Calculated properties

crystal  symmetry  theory  result  experiment
GaAl(H2S)BrCl5·H2O  P1  HSE06  calculated minimum direct band gap 5.35 eV  -
N₃PZn₂  Cmc2₁  r2SCAN+rVV10  calculated minimum direct band gap 3.85 eV  -
calcite-type gallium orthoborate  -  HSE06  calculated minimum direct band gap 6.25 eV; calculated band-gap energy (incl. SOC) 6.24 eV; theoretical density 4.98 g/cm3; energy above the lowest-energy combination of other phases -8 meV atom⁻¹  -
silver metaantimonate  F4̄3m  HSE06  calculated minimum direct band gap 1.99 eV  AgSbO3 (Fd-3m): optical gap = 2.3 eV (at room temperature, by spectroscopic ellipsometry, on a polished pressed pellet)
AgNiCoO₄ (silver nickel cobalt oxide)  Pbcm  HSE06  calculated minimum direct band gap 1.95 eV  -
GaAl₂As₃ (gallium aluminum arsenide)  I4̄m2  HSE06  calculated minimum direct band gap 2.14 eV  -
Ac₃Co₂NbO₉ (actinium cobalt niobium oxide)  P2₁/c  r2SCAN+U  calculated minimum direct band gap 2.76 eV  -
KCdAs (potassium cadmium arsenide)  Pbca  r²SCAN  calculated minimum direct band gap 0.60 eV  -
BiTaTeO6  Pna21  HSE06  calculated minimum direct band gap 4.22 eV  -
CaLa₂O₄ (calcium lanthanum oxide)  I4̄2d  r²SCAN  calculated minimum direct band gap 4.41 eV  -
AsS₃Tl₃  P2₁3  HSE06  calculated minimum direct band gap 2.17 eV  -
α-ruthenium tetraphosphide  -  HSE06  calculated minimum direct band gap 1.61 eV  band gap = 0.38 eV (r, CdP4 type, powder, 300 to 500 K, thermal gap, twice the resistivity activation energy, resistivity vs temperature)